[vdW-DF3-opt1] Ni3Sn (P63/mmc), +1.6% biaxial strain in the (0001) plane: volume = 12.8 Å³/atom [experiment: unstrained Ni3Sn (P63/mmc): volume 12.89 Å³/atom (diffraction)]
[PBE0] AuBiK2 (Cmcm): computed smallest direct gap = 2.001 eV
[TM] Au4AgSn3 (Pmm2), +2% uniaxial strain along [001]: density of states within about 0.2 eV of the Fermi level = 0.392 states/eV per atom
[HSE06+BSE] beta-cristobalite aluminium orthophosphate: binding energy of the lowest direct exciton = 1.562 eV, refractive index at 589 nm with excitons = 1.502 [experiment: AlPO4 (berlinite, P3121): refractive index 1.524 (mean of ordinary and extraordinary indices, wavelength not clearly stated)]
[MGGAC] AlBaLiSb2 (I-4m2): computed band gap = 0.94 eV
[DFT (r2SCAN)] InAl2P2Sb (Cm), +2.4% uniaxial strain along [100]: computed smallest direct gap = 1.301 eV
[PET-OMAD-S (machine-learned potential)] VWMoRu (F-43m): longitudinal speed of sound in a polycrystal = 5.695 km/s, transverse speed of sound in a polycrystal = 2.905 km/s, elastic Debye temperature = 398.6 K
[MACE-MPA-0 (machine-learned potential)] CdCr4MnSe8 (F-43m) (remark: without LO-TO splitting): highest zone-center phonon = 269 cm-1